DFT results

HfZr5Rh4Cu2 (space group I4mm) | HSE06 | volume 17 Å³/atom
Fe2Co (space group P-3m1), +3% biaxial strain in the (0001) plane | r2SCAN | volume 12 Å³/atom
TiB3 (space group C2/m) | PET-OMat-S (machine-learned potential) | volume 8 Å³/atom
In3PSb2 (space group P3m1) | PET-OMat-S+D3(BJ) (machine-learned potential) | volume 32 Å³/atom
PtIn2 (space group I4/mcm) | SevenNet-0 (machine-learned potential) | volume 21 Å³/atom [measured: PtIn2 (Fm-3m): volume = 21.48 Å³/atom (diffraction)]
Pb4CdSTe4 (space group R3m) | PET-OMat-S (machine-learned potential) | volume 32 Å³/atom
YNiCdSi2 (space group I-4m2) | PBEsol | volume 17 Å³/atom
RbZnP (space group P6_3/mmc) | LDA | volume 24 Å³/atom
AlNbO4 (space group Cmmm) | HSE06 | volume 10 Å³/atom
YTaO4 (space group I-4m2) | SCAN | volume 15 Å³/atom [measured: YTaO4 (P2/c): volume = 12.25 Å³/atom (diffraction)]
Y2Zr2Zn3Cd (space group I4mm) | r2SCAN | volume 21 Å³/atom
Ta2Pd (space group Fmmm) | LDA | volume 16 Å³/atom
orthorhombic WP2, -2% biaxial strain in the (100) plane | HSEsol+SOC | volume 14 Å³/atom [measured: unstrained WP2 (Cmc21): volume = 14.64 Å³/atom (diffraction)]
Ga5AlAs2Sb4 (space group P3m1) | PBEsol | volume 27 Å³/atom
FeRh3Al2 (space group P4/mmm), -1.5% uniaxial strain along [100] | SevenNet-l3i5 (machine-learned potential) | volume 13 Å³/atom
ScGeSbTe4 (space group R3m) | LDA | volume 29 Å³/atom
CsNa2Bi (space group Pmmn), -1% uniaxial strain along [010] | HSE06 | volume 41 Å³/atom
Pt2ZrS3Se3 (space group P3m1), at 2 GPa | r2SCAN+D3(BJ) | volume 20 Å³/atom
BaMgTe2 (space group R3m) | PBEsol | volume 33 Å³/atom
wurtzite CdO, +1% uniaxial strain along [1-100] | vdW-DF | volume 18 Å³/atom [measured: unstrained CdO (Fm-3m): volume = 12.95 Å³/atom (diffraction)]
SiC (space group P4_2/mnm) | rev-vdW-DF2 | volume 11 Å³/atom [measured: SiC (24-layer polytype, R3m): volume = 10.37 Å³/atom (diffraction)]
perovskite KZnF3 (space group Pm-3m), at 15 GPa | MACE-MPA-0 (machine-learned potential) | volume 12 Å³/atom [measured: KZnF3 (Pm-3m) at ambient pressure: volume = 13.29 Å³/atom (diffraction)]
SnZrSe4 (space group I-4) | PET-OMat-S (machine-learned potential) | volume 35 Å³/atom
ZrNi2P2 (space group I4/mmm), -1% biaxial strain in the (100) plane | CHGNet 0.3.0 (machine-learned potential) | volume 13 Å³/atom